Calculated properties

formula & symmetry & case & method & remark & result & observed \\
\hline
tetragonal silver thioaluminate & P-4m2 & in the AgAlSe2 lattice & SG4 & - & theoretical lowest direct band-gap energy E_dir 1.040 eV & unstrained AgAlS2 (I-42d): band gap 3.13 eV (single crystal, room-temperature gap) \\
beta-silver aluminium oxide & - & uniaxial [001] strain of +3% & PBEsol & - & theoretical lowest direct band-gap energy E_dir 0.911 eV & - \\
rhombohedral Ag3K2CsSb2 & R-3m & - & DD-RSH-CAM & - & theoretical lowest direct band-gap energy E_dir 1.981 eV & - \\
tetragonal ZnPbCdMgSe4 & I-4 & +2% uniaxial deformation along [110], cell otherwise fixed & HSE06 & - & theoretical lowest direct band-gap energy E_dir 2.815 eV & - \\
HfZrGe2O8 & Cm & - & PBEsol & - & theoretical lowest direct band-gap energy E_dir 3.974 eV & - \\
CsInSe & C2/m & - & TPSSh & - & theoretical lowest direct band-gap energy E_dir 1.903 eV & - \\
monoclinic ordered Hg0.5Zn0.5Se0.5S0.5 & Cc & +2.4% uniaxial deformation along [010], cell otherwise fixed & HSE06 & - & theoretical lowest direct band-gap energy E_dir 1.128 eV; energy relative to the unstrained structure 4.263 meV atom⁻¹; uniaxial stress (tension positive) 2.305 GPa & - \\
Na2O & Pnma & - & HSE06 & - & theoretical lowest direct band-gap energy E_dir 3.475 eV & - \\
trigonal AlB3P2As2 & P3m1 & +2% equibiaxial strain in (0001), other strain components zero & HSEsol & doubtful & theoretical lowest direct band-gap energy E_dir 0.776 eV & - \\
trigonal NaKPH & P3m1 & - & HISS & - & theoretical lowest direct band-gap energy E_dir 2.522 eV; harmonic mean of the directional hole effective masses 0.985 m_0; VRH shear modulus G 9.25 GPa; Young's modulus (Voigt–Reuss–Hill average) 23.80 GPa; single-crystal elastic constant C11 47.14 GPa; single-crystal elastic constant C12 19.24 GPa & - \\
BeCN2 & I-4m2 & +3% biaxial strain in the (001) plane & HSE06 & - & theoretical lowest direct band-gap energy E_dir 5.520 eV & - \\
cubic InNaCs2Br6 & Fm-3m & - & sX-LDA & - & theoretical lowest direct band-gap energy E_dir 2.664 eV & - \\
monoclinic RbPBr6 & C2/m & biaxially strained by +1.5% in the (001) plane & TPSSh & - & theoretical lowest direct band-gap energy E_dir 1.532 eV & - \\
monoclinic chlorine monofluoride & P21/c & under 4.5 GPa pressure & HSE06+D3 & - & theoretical lowest direct band-gap energy E_dir 3.846 eV & - \\
tetragonal AlB4N5 & I-4 & under 2 GPa pressure & HSE06 & - & theoretical lowest direct band-gap energy E_dir 6.162 eV & - \\
PbClI & Pnma & - & HSE06 & - & theoretical lowest direct band-gap energy E_dir 3.618 eV & - \\